[DFT (PBEsol)] MgSr5 (P-62m): cell volume per atom = 46.0 Å^3/atom
[SCAN+rVV10] In3Hg2Na3Te8 (P-4): cell volume per atom = 36.5 Å^3/atom
[CHGNet 0.3.0 (machine-learned potential)] Pd2Cl5F3 (Cm): cell volume per atom = 21.2 Å^3/atom
[HSE06 hybrid DFT] Pd (Fm-3m), -0.8% biaxial strain parallel to (110): cell volume per atom = 14.8 Å^3/atom [lab value: unstrained Pd (Fm-3m): volume = 14.75 Å³/atom (diffraction)]
[BEEF-vdW] MoPAs (Cmc21): cell volume per atom = 16.1 Å^3/atom
[MACE-MPA-0 (machine-learned potential)] V2Nb4CN (P-3m1): cell volume per atom = 14.2 Å^3/atom
[HSE06 hybrid DFT] In4YN5 (I-4m2): cell volume per atom = 16.0 Å^3/atom
[PET-OMAD-S (machine-learned potential)] CsKRb2Li4Te4 (I4mm): cell volume per atom = 31.5 Å^3/atom
[DFT (PBEsol)] Al3NiPt2 (R3m), +0.5% biaxial strain parallel to (11-20): cell volume per atom = 16.4 Å^3/atom
[OFR2] IrRh2V (P4/mmm): cell volume per atom = 13.4 Å^3/atom
[PET-OMat-S+D3(BJ) (machine-learned potential)] trigonal Se (P3121), -2.25% biaxial strain in the (10-10) plane: cell volume per atom = 24.9 Å^3/atom [lab value: unstrained Se (P3121): volume = 27.26 Å³/atom (diffraction)]
[PET-OMat-S (machine-learned potential)] RbGdS2 (R-3m): cell volume per atom = 28.4 Å^3/atom [lab value: volume = 27.92 Å³/atom (293 K, diffraction)]